Calculated properties

| Compound | Symmetry | lab value | Method | Volume [Å³ per atom] |
|---|---|---|---|---|
| La2Sc2O5 | Pnma | - | DFT (r2SCAN) | 14.7 |
| arsenic(III) sulfide (As2S3) | Pnma | As2S3 (P21/c): volume = 23.14 Å³/atom (diffraction) | r2SCAN+rVV10 | 22.0 |
| Ag2TiO3 | P-1 | Ag2TiO3 (C2/c): volume = 13.18 Å³/atom (diffraction) | r2SCAN+U | 13.4 |
| ZrMnCo4ZnSn | P4/mmm | - | DFT (r2SCAN) | 13.8 |
| Cs2In2Sb2I | I4/mmm | - | r2SCAN+rVV10 | 40.8 |
| RaTaNbSe4 | Pbcm | - | hybrid DFT (HSE06) | 25.6 |
| SnIrTe | P213 | - | r2SCAN+rVV10 | 22.4 |
| sodium trisulfide (Na2S3) | C2/c | - | r2SCAN+rVV10 | 22.0 |
| BeSiAs2 | P-4m2 | - | DFT (r2SCAN) | 18.9 |
| NaAg3Ti2Se6 | P31m | - | r2SCAN+rVV10 | 22.3 |
| GeSbTe3 | R3m | - | optB86b-vdW | 29.9 |
| BeFeGeO4 | R3 | - | r2SCAN+U | 11.5 |
| BaIr2 | Fd-3m | - | DFT (r2SCAN) | 20.4 |
| hafnium titanate (HfTiO4) | I41/amd | - | PBE0 | 12.1 |
| W4IrAl2 | I4/mmm | - | SCAN | 14.8 |
| lead carbonate (PbCO3) | R3m | PbCO3 (Pnma): volume = 13.50 Å³/atom (diffraction) | rev-vdW-DF2 | 13.2 |